Calculated properties

TiZrHfSiO8 [I-4m2, #119], +2% biaxial strain in the (110) plane by MACE-MPA-0 (machine-learned potential) → ΔE vs. the undeformed cell 8.073 meV atom⁻¹, avg. in-plane stress (+ = tension) 5.408 GPa
α-GeS, +2% uniaxial strain along [010] by r2SCAN → calculated energy gap 1.28 eV; vs measured: unstrained GeS (orthorhombic, Pnma): band gap 1.65 eV (direct)
silver indium iron telluride AgInFe2Te4 [I-42m, #121], +1.5% biaxial strain in the (001) plane by MACE-MPA-0 (machine-learned potential) → ΔE vs. the undeformed cell 1.906 meV atom⁻¹, avg. in-plane stress (+ = tension) 0.655 GPa
Ge2SbAuTe5 [P3m1, #156] by PBEsol (remark: doubtful: it includes the strain energy of another functional's geometry) → formation energy -0.06 eV/atom
fresnoite (TiBa2Si2O8), -1.5% biaxial strain in the (100) plane by LDA → lattice parameter c 5.033 Å, volumetric mass density 4.679 g/cc, mean nearest-neighbor separation 1.775 Å, shortest bond length from Si to its first coordination sphere 1.585 Å, longest Si–neighbour distance in the first coordination sphere 1.653 Å, strain perpendicular to the (100) plane 1.220 %; vs measured: unstrained TiBa2Si2O8 (P4bm): a = 8.518, c = 5.211 Å (diffraction); unstrained TiBa2Si2O8 (fresnoite, P4bm): density 4.43 g/cm³
FeCoNi2 [Pmma], -1.6% biaxial strain in the (001) plane by PBEsol → a-axis length 4.841 Å, cell length b 3.419 Å, lattice parameter c 4.997 Å, volumetric mass density 9.321 g/cc, mean nearest-neighbor separation 2.421 Å, shortest bond length from Co to its first coordination sphere 2.420 Å
ordered Hf0.75Zr0.25N [Imm2, #44], -2% uniaxial strain along [010] by r2SCAN → longest Hf–neighbour distance in the first coordination sphere 2.263 Å, average lateral strain 0.366 %
ordered W0.5Mo0.5S1.5Te0.5 [P3m1, #156], -3% biaxial strain in the (0001) plane by PET-OMat-S+D3(BJ) (machine-learned potential) → wavenumber of the lowest-lying optical phonon at the Brillouin zone centre (negative if imaginary) 28.77 cm^-1